Calculated properties

compound; space group; system; method; remark; result; measured
Ag₂Sb₂TeSe; P2₁/c; (2,2) superlattice; PET-OMat-S (machine-learned potential); -; heat of formation -0.08 eV/atom; -
SnGeSe₄; I4̄; (3,3) superlattice; MVS; -; "photon energy at which the absorption coefficient reaches 10 μm⁻¹ 2.919 eV; reflectivity R(λ = 589 nm) 20.84 %; refractive index at 589 nm 2.680; k (589 nm) 0.000; refractive index at 193 nm 1.928; k (193 nm) 1.592"; -
KGaOS; Pmm2; -; r2SCAN; -; heat of formation -1.39 eV/atom; -
VCr2; Fd-3m; -; PBEsol; -; "reflectivity R(λ = 589 nm) 67.34 %; k (193 nm) 2.454"; -
LaCoBi₂; P4/nmm; -; PBEsol+DMFT; -; calculated energy band gap 0.00 eV; -
BaNiSn; C2/m; -; SevenNet-0 (machine-learned potential); -; heat of formation -0.50 eV/atom; -
Ir₄Rh; I4/m; -; PBEsol; -; heat of formation -0.01 eV/atom; -
YScAu₂Cd₂; P4mm; (4,4) superlattice; r2SCAN; -; calculated energy band gap 0.00 eV; -
Ca₄Mg₃Cd; Im3̄m; -; PBEsol; -; electronic density of states near the Fermi level (within about 0.4 eV) 0.816 states/eV per atom; -
NbMoWAl; P4/mmm; (1,1) superlattice; r2SCAN+SOC; -; cell volume per atom 16.0 A^3/atom; -
MnCoNi₂; P4/mmm; -; BLYP; -; "electronic density of states near the Fermi level (within about 0.4 eV) 1.329 states/eV per atom; degree of spin polarisation around EF 17.80 %; highest spin magnetic moment among all atomic sites 2.559 μ_B"; -
Hf₂Zr₂MnFe₃; P4/mmm; (4,4) superlattice; r2SCAN; -; total magnetic moment per atom 0.58 Bohr magnetons per atom; -
cubic calcium metagermanate perovskite; -; -; PBEsol; -; cell volume per atom 10.5 A^3/atom; CaGeO3 (Pnma): volume = 10.32 Å³/atom (diffraction)
La2VWN4; P4/mmm; 1 + 1 superlattice; PBEsol; -; calculated energy band gap 0.00 eV; -
Fe₃Pd₂Pt₂Ni; P4/nmm; (2,2) superlattice; r2SCAN; -; calculated energy band gap 0.00 eV; -
ZnCoPd6; P-6m2; 1 + 1 superlattice; optPBE-vdW; -; total magnetic moment per atom 0.38 Bohr magnetons per atom; -
Pt₂AgIn; P4/mmm; -; r2SCAN; -; heat of formation -0.30 eV/atom; -
1T-chromium ditelluride; -; -; r2SCAN+rVV10; -; total magnetic moment per atom 0.86 Bohr magnetons per atom; saturation moment per atom = 0.7 μB (magnetisation)
NbGeO₄; Cmmm; (1,1) superlattice; HSE06; -; calculated energy band gap 0.00 eV; -
Mg₄Y₆AlZn; P2/c; (2,2) superlattice; r2SCAN; -; "average nearest-neighbor distance around Al (CN = 8) 3.219 Å; average nearest-neighbor distance around Zn (CN = 8) 3.199 Å"; -
Li₄SiGeTe₆; Pmm2; (1,1) superlattice; HSE06; -; cell volume per atom 29.7 A^3/atom; -
SrMgBi; I4/mmm; -; r2SCAN; -; cell volume per atom 31.3 A^3/atom; -
Cr₄Mn₆AlIn; P4/mmm; (1,1) superlattice; MS2; -; electronic density of states near the Fermi level (within about 0.4 eV) 0.581 states/eV per atom; -
GaAlSeS; -; two-dimensional (2D) nanosheet, two monolayers in the same orientation, selenium above selenium; LDA (VWN); -; calculated energy band gap 1.48 eV; -
MnVFeSi; F-43m; 1 + 1 superlattice; SevenNet-0 (machine-learned potential); not the ground state; heat of formation -0.34 eV/atom; -
CuAgC₄N₆; C2/m; (1,1) superlattice; r2SCAN+D3(BJ); doubtful; reciprocal of the direction-averaged inverse hole effective mass 6.017 m0; -
TaMnNi₂; I4/mmm; -; r2SCAN; -; "unit-cell parameter a 3.679 Å; c 7.498 Å; volumetric mass density 11.56 g/cc; ⟨dNN⟩ 2.601 Å; average nearest-neighbor distance around Ta (CN = 12) 2.618 Å"; -
Cr₄CoRh; F4̄3m; (1,1) superlattice; PET-OMat-S (machine-learned potential); -; heat of formation 0.12 eV/atom; -
In₈TeSeS₂; Pmm2; (1,1) superlattice; HSE12s; doubtful; electronic density of states near the Fermi level (within about 0.4 eV) 0.216 states/eV per atom; -
gallium monoselenide (GaSe); -; two-dimensional (2D) nanosheet, bilayer, one layer rotated by 180°, Se over deeper-lying Se; r2SCAN+D4; -; interlayer binding energy of the bilayer 0.222 J m⁻²; -
HfTiAg₂; Pmm2; (3,3) superlattice; r2SCAN; -; electronic density of states near the Fermi level (within about 0.4 eV) 0.545 states/eV per atom; -
Ru3Co2Ni; P3m1; -; MACE-MPA-0 (machine-learned potential); -; "isotropic shear modulus μ (Hill approximation) 122.3 GPa; polycrystalline Young's modulus (Hill) 312.7 GPa; elastic tensor component C11 441.8 GPa; elastic tensor component C12 165.7 GPa; elastic tensor component C13 123.8 GPa; elastic tensor component C33 409.7 GPa"; -